1. GeSiO4 (Pc): LDA calculated max. energy gap near E_F 4.308 eV, calculated HOMO-LUMO energy gap ΔE_HL 4.308 eV
2. CdCl2-type CoCl2 (R-3m): GW (G0W0 from r2SCAN) calculated band-gap energy 4.12 eV [experimental value: optical gap 3.35 eV (single crystal, charge-transfer absorption edge)]
3. MgHg2S3 (Imm2), (010) surface plane, 12.3 Å film: PBEsol EA 4.95 eV
4. NiBiTe (P3m1): PBEsol density of states N(E) averaged over approximately E_F ± 0.2 eV 0.415 states/eV per atom, mean Fermi speed 7.557 10⁵ m/s
5. AsS2 (P2_1), point defect Te_{S} (site 6 of 8), 3.12% Te: rVV10 a-axis length 7.243 Å, lattice parameter b 10.19 Å, lattice constant c 7.932 Å, avg. dopant–NN distance (2 neighbors) 2.666 Å, relative change in mean atomic volume 1.385 %
6. Ba3Pb5Si4O16 (Pm): r2SCAN ΔE_f -2.55 eV atom⁻¹
7. Ba2Zn4AlSn3 (P-4m2): r2SCAN+SOC density of states N(E) averaged over approximately E_F ± 0.4 eV 0.278 states/eV per atom
8. VCrPd14 (P4/mmm), neutral Pd vacancy (site 3 of 5), 32-atom cell, from the pure elements: PBEsol (remark: doubtful) E_f 1.82 eV
9. Zn8CS7 (P3m1), middle pair: r2SCAN+rVV10 (remark: doubtful: it includes the strain energy of another functional's geometry) energy of the pair relative to the two isolated defects 0.159 eV
10. Ni2Zr2Ge3 (Cmcm): r2SCAN density of states N(E) averaged over approximately E_F ± 0.4 eV 0.446 states/eV per atom
11. BaSnNb2O8 (C2/m), (100) surface plane, 13.5 Å film: HSE06 surface energy 1.69 J m-2
12. Ti5Ta5W2 (C2/m), neutral point defect Ta_{Ti} (next to 6 Ta, 4 Ti and 4 W), 36-atom cell: PBEsol density of states N(E) averaged over approximately E_F ± 0.4 eV 1.349 states/eV per atom
13. SnGe3SeTe3 (Pm): HSE06 calculated max. energy gap near E_F 0.662 eV, calculated HOMO-LUMO energy gap ΔE_HL 0.662 eV
14. MgPb2SnTe4 (P2/m), neutral Mg interstitial, 32-atom cell: HSE06 calculated max. energy gap near E_F 0.417 eV, calculated HOMO-LUMO energy gap ΔE_HL 0.000 eV
15. Ni10Au2InCo3 (Pmmm): r2SCAN density of states N(E) averaged over approximately E_F ± 0.4 eV 0.993 states/eV per atom, spin polarisation of the electronic states near the Fermi level -68.87 %, largest on-site spin moment 2.166 μB, ΔE_mix vs. I4/mmm Ni5AuIn2 and I4/mmm Ni5AuCo2 26.37 meV atom⁻¹
16. UPt (Cmcm), (001) surface plane, 4.0 Å film: r2SCAN net spin moment 1.46 μB per atom
17. YCuS2 (P2_12_12_1), point defect N_{S} (site 1 of 2), 1 in 16: r2SCAN a-axis length 4.200 Å, lattice parameter b 6.037 Å, lattice constant c 12.37 Å, avg. dopant–NN distance (5 neighbors) 2.228 Å, relative change in mean atomic volume -2.087 %
18. Zr4PN2 (Cmcm), neutral point defect He_{i}, 28-atom cell, from the pure elements: PET-OMat-S (machine-learned potential) E_f 1.63 eV
19. Zr4NiCu (I422), (100) surface plane, 13.1 Å film: LDA electron work function 3.42 eV
20. MgY2Te4 (C2/m), (001) surface plane, 13.1 Å film: BEEF-vdW ionization potential 4.84 eV
21. Sr2Mg6Zn3 (P-62m), (10-10) surface plane, 14.7 Å film: WC electron work function 2.26 eV
22. YAgSSe (R-3m), (10-11) surface, 11.2 Å film: MS1 EA 3.61 eV
23. In7GaP7Sb (Cm), neutral point defect Sb_{P} (site 5 of 7), 32-atom cell: r2SCAN+D4 calculated HOMO-LUMO energy gap ΔE_HL 0.197 eV
24. V2Co5Ni (I4/mmm): PBEsol+DMFT calculated band-gap energy 0.00 eV